DFT results

GGA-PBE run on La2Sb (I4/mmm), -1% biaxial strain parallel to (001) finished: V/N = 32.4 Å^3/atom [experiment: unstrained La2Sb (I4/mmm): volume = 32.32 Å³/atom (diffraction)]
vdW-DF-cx run on Si2CGe (P-6m2) finished: V/N = 20.3 Å^3/atom
r²SCAN+rVV10 run on MgCdHgSe3 (P3m1) finished: V/N = 27.9 Å^3/atom
r²SCAN+rVV10 run on Sn2GePb5 (P3m1) finished: V/N = 37.0 Å^3/atom
PET-OMat-S+D3(BJ) (machine-learned potential) run on VSnS4 (P3m1), -0.5% biaxial strain parallel to (0001) finished: V/N = 19.8 Å^3/atom
r²SCAN run on TiWGe (P-62m), +1% biaxial strain parallel to (11-20) finished: V/N = 15.8 Å^3/atom
GFN1-xTB (tight binding) run on Ge7Si (P3m1) finished: V/N = 24.0 Å^3/atom
SevenNet-l3i5 (machine-learned potential) run on YScAl2O6 (Imm2) finished: V/N = 10.1 Å^3/atom
GGA-PBE run on Hg3P2 (Pn-3m) finished: V/N = 25.8 Å^3/atom
r²SCAN run on SnCdSSe (R3m) finished: V/N = 23.9 Å^3/atom
GGA-PBE run on Mn4Bi3As (P-6m2) finished: V/N = 21.5 Å^3/atom
DFT-LDA run on Li2TeO3 (Cc), -1% biaxial strain parallel to (100) finished: V/N = 11.6 Å^3/atom [experiment: unstrained Li2TeO3 (C2/m): volume = 27.53 Å³/atom (diffraction)]